| formula | space group | system | method | result | experiment |
|---|---|---|---|---|---|
| Rb2ZnGeTe4 | C2 | - | r2SCAN meta-GGA | volume 38.8 Å3/atom | - |
| CrNaO3 | Pnma | - | r2SCAN+U | formation energy -1.76 eV/atom | - |
| BaBe3Te4 | Ama2 | - | HSE06 hybrid DFT | calculated VBM–CBM gap 2.45 eV | - |
| Li5RbSe3 | P-3m1 | - | r2SCAN meta-GGA | D_calc 2.98 g/cm³; signed distance to the hull of all other phases (positive above) 92 meV per atom; E_coh 3.12 eV/atom | - |
| CuCo2VS4 | Cmm2 | - | r2SCAN meta-GGA | D_calc 3.96 g/cm³; signed distance to the hull of all other phases (positive above) 34 meV per atom; E_coh 4.41 eV/atom | - |
| YbO | Fm-3m | no spin | DFT (PBE) | calculated VBM–CBM gap 0.00 eV | YbO (Fm-3m): band gap 0.25 eV (film, optical absorption) |
| Na2O6TaW | I4/mmm | - | r2SCAN meta-GGA | net magnetization 0.00 μ_B/atom | - |
| PdCd | P4/mmm | - | r2SCAN meta-GGA | net magnetization 0.00 μ_B/atom | - |
| Br3CsSr | Imma | - | HSEsol | calculated VBM–CBM gap 5.55 eV | - |
| GaLuPd | P-62m | - | r2SCAN meta-GGA | calculated VBM–CBM gap 0.00 eV | - |
| AgO5Se2 | C2/c | - | PBE+D3 | highest magnetic moment on any atom 0.29 μB; Js 0.00 T; energy by which FM order is favored over the best competing order -20 meV per magnetic atom | - |
| GeTe4Tl4 | P-42_1c | - | r2SCAN+rVV10 | net magnetization 0.00 μ_B/atom | - |